Calculated properties

Ga4Au3NiCa2 (space group P-4m2) by DFT (PBEsol) -> mean atomic volume 19 Å3/atom
Pd6In2B (space group Fm-3m) by DFT (PBEsol) -> mean atomic volume 15 Å3/atom
InYb3C (space group Pm-3m) by CHGNet 0.3.0 (machine-learned potential) -> mean atomic volume 25 Å3/atom
fergusonite TaLuO4 (space group C2/c), +1% biaxial strain in the (001) plane by DFT (r2SCAN) -> mean atomic volume 12 Å3/atom [measured: unstrained TaLuO4 (P2/c): volume = 11.92 Å³/atom (diffraction)]
KPH (space group P1), -1.5% uniaxial strain along [100] by DFT (PBEsol) -> mean atomic volume 24 Å3/atom
C7H4BrNO (space group P2_1), at 1 GPa by PET-MAD-S 1.6+D3(BJ) (machine-learned potential) -> mean atomic volume 11 Å3/atom [measured: C7H4BrNO (P21) at ambient pressure: volume = 11.71 Å³/atom (100 K, diffraction)]
Hf2AlO (space group P63/mmc) by GAM -> mean atomic volume 15 Å3/atom
SrNbF6 (space group Fm-3m), -2.4% uniaxial strain along [110] by PET-OMat-S (machine-learned potential) -> mean atomic volume 22 Å3/atom
MgZnSSe (space group P2/m) by DFT (PBEsol) -> mean atomic volume 18 Å3/atom
In2GaAlN4 (space group Amm2) by DFT (r2SCAN) -> mean atomic volume 13 Å3/atom
Pd2PtCd (space group P4/mmm) by PET-OMat-S (machine-learned potential) -> mean atomic volume 16 Å3/atom
Pb6Ir7Y4 (space group Im-3m), +1% uniaxial strain along [001] by hybrid DFT (HSE06) -> mean atomic volume 20 Å3/atom
In5PAs4 (space group Imm2), +0.75% biaxial strain in the (100) plane by GFN1-xTB (tight binding) -> mean atomic volume 28 Å3/atom
ordered Cd0.75Hg0.25S (space group R3m), +2% biaxial strain in the (11-20) plane by AM05 -> mean atomic volume 25 Å3/atom
Mo3TaSe7Te (space group P3m1) by r²SCAN+D3(BJ) -> mean atomic volume 21 Å3/atom
C6H14Cl2N2O2Zn (space group P-1), at 6 GPa by PET-OMat-S+D3(BJ) (machine-learned potential) -> mean atomic volume 8 Å3/atom [measured: C6H14Cl2N2O2Zn (P-1) at ambient pressure: volume = 11.14 Å³/atom (150 K, diffraction)]
YZrSbO6 (space group P-31m) by hybrid DFT (HSE06) -> mean atomic volume 13 Å3/atom
LuSb2O4Cl (space group P4/mmm) by BLYP+U -> mean atomic volume 17 Å3/atom
ordered PbSn2Se2.5Te0.5 (space group P3m1) by DFT (r2SCAN) -> mean atomic volume 29 Å3/atom
Ni2Ru2Al5Si3 (space group Fmm2) by PET-OMat-S (machine-learned potential) -> mean atomic volume 15 Å3/atom
ordered Cu4Sn0.5Ge0.5 (space group P422), +1% uniaxial strain along [110] by r²SCAN+SOC -> mean atomic volume 14 Å3/atom
CuPd6 (space group C2/m) by SG4 -> mean atomic volume 14 Å3/atom
Au4CaAs2 (space group R-3m) by DFT (r2SCAN) -> mean atomic volume 20 Å3/atom
Mn2VZrHf2Si4 (space group Cm) by PET-OMAD-S (machine-learned potential) -> mean atomic volume 15 Å3/atom
Sn3Hf2Te10 (space group P-3m1), +1% biaxial strain in the (0001) plane by rev-vdW-DF2 -> mean atomic volume 32 Å3/atom
Ru8Ta (space group I4/mmm) by GFN1-xTB (tight binding) -> mean atomic volume 14 Å3/atom
Mg2Zn2SeTe3 (space group P-4m2) by hybrid DFT (HSE06) -> mean atomic volume 30 Å3/atom
PbMg2H6 (space group P-31m) by DFT (PBEsol) -> mean atomic volume 12 Å3/atom
Hf2TaSe6 (space group C2/m) by r²SCAN+D3(BJ) -> mean atomic volume 24 Å3/atom
Pb7SSe4Te2 (space group R-3m), -0.8% uniaxial strain along [11-20] by DFT (PBEsol) -> mean atomic volume 29 Å3/atom
RhCo3Pt2 (space group Pmm2) by MACE-MPA-0 (machine-learned potential) -> mean atomic volume 13 Å3/atom
GaNiPtLi (space group F-43m) by PET-OMat-S (machine-learned potential) -> mean atomic volume 13 Å3/atom